{"compound": "ordered Hf0.5Zr0.5RhAs", "space_group": "R3m", "method": "evGW0@r2SCAN", "calculated bandgap [eV]": 1.32}
{"compound": "LiZrPtIn", "space_group": "F-43m", "method": "WC", "calculated bandgap [eV]": 1.12}
{"compound": "NbCo2Cu", "space_group": "Immm", "method": "hybrid DFT (HSE06)", "calculated bandgap [eV]": 0.00}
{"compound": "LaLiSTe", "space_group": "R-3m", "system": "-0.75% biaxial strain in the (10-10) plane", "method": "hybrid DFT (HSE06)", "calculated bandgap [eV]": 2.87}
{"compound": "TaRuP", "space_group": "F-43m", "method": "TASK", "calculated bandgap [eV]": 1.00}
{"compound": "rock-salt sodium bromide", "space_group": "Fm-3m", "system": "+2.25% shear strain between [110] and [001]", "method": "DFT (LDA)", "calculated bandgap [eV]": 3.77, "lab value": "unstrained NaBr (Fm-3m): optical gap 6.7 eV (lowest absorption peak)"}
{"compound": "ordered CsAcSe0.5S1.5", "space_group": "Pm", "system": "+0.8% uniaxial strain along [100]", "method": "hybrid DFT (HSE06)", "calculated bandgap [eV]": 3.39}
{"compound": "ordered Cs0.5K0.5AsO2", "space_group": "C2", "method": "optB86b-vdW", "calculated bandgap [eV]": 2.76}
{"compound": "SrCaNI", "space_group": "P-3m1", "system": "-1% biaxial strain in the (0001) plane", "method": "PBE0+SOC", "calculated bandgap [eV]": 3.69}
{"compound": "ordered GaP0.25As0.25Sb0.5", "space_group": "Pmm2", "method": "revTPSS", "remark": "doubtful: the gap is so narrow that the bands may be crossed or inverted", "calculated bandgap [eV]": 0.10}
{"compound": "TiTaAl2", "space_group": "P2/m", "method": "hybrid DFT (HSE06)", "calculated bandgap [eV]": 0.00}
{"compound": "AlB2PAs2", "space_group": "Imm2", "system": "at 10 GPa", "method": "hybrid DFT (HSE06)", "calculated bandgap [eV]": 1.13}
{"compound": "ordered BaZr0.5Ti0.5N2", "space_group": "P4mm", "method": "r2SCAN+SOC", "calculated bandgap [eV]": 1.14}
{"compound": "ScSeF", "space_group": "C2/m", "system": "+2.25% biaxial strain in the (001) plane, other dimensions held", "method": "DFT (LDA)", "calculated bandgap [eV]": 1.66}
{"compound": "bismuth sulfochloride (BiSCl)", "space_group": "P2_1/m", "method": "r2SCAN+D3(BJ)", "calculated bandgap [eV]": 1.75, "lab value": "BiSCl (SbSI type, Pnma): band gap 1.89 eV"}
{"compound": "Ta4AlC2As", "space_group": "P-6m2", "method": "DFT-PBEsol", "calculated bandgap [eV]": 0.00}
{"compound": "ordered In0.5Al0.5N", "space_group": "P3m1", "method": "MN15", "calculated bandgap [eV]": 3.72, "lab value": "In0.5Al0.5N (alloy, wurtzite, P63mc): optical gap 2.56 eV (film, sputtered on sapphire, degenerate n-type 10^20-10^21 cm-3, Burstein-Moss shifted)"}
{"compound": "GaAl5SbAs5", "space_group": "P3m1", "system": "-4.5% biaxial strain in the (0001) plane", "method": "GW (G₀W₀@HSE06)", "calculated bandgap [eV]": 0.81}
{"compound": "MnPdNi2", "space_group": "P4/mmm", "method": "HISS", "calculated bandgap [eV]": 0.00}
{"compound": "chalcopyrite silver indium selenide", "system": "+0.5% biaxial strain in the (110) plane", "method": "r2SCANh", "calculated bandgap [eV]": 0.98, "lab value": "unstrained AgInSe2 (chalcopyrite, I-42d): band gap 1.2 eV (298 K)"}
{"compound": "MgHg3S2Te2", "space_group": "Amm2", "system": "on the lattice of CdHg3S2Te2", "method": "hybrid DFT (HSE06)", "calculated bandgap [eV]": 0.49}
{"compound": "BaMg2O3", "space_group": "Immm", "method": "DD-r2SCANH", "calculated bandgap [eV]": 6.05}
{"compound": "Ba2ScSbO6", "space_group": "Fm-3m", "method": "DFT (LDA)", "calculated bandgap [eV]": 3.67, "lab value": "band gap 4.2 eV (powder, diffuse reflectance)"}
{"compound": "MgCdZnS3", "space_group": "P3m1", "method": "DFT (r2SCAN)", "calculated bandgap [eV]": 2.27}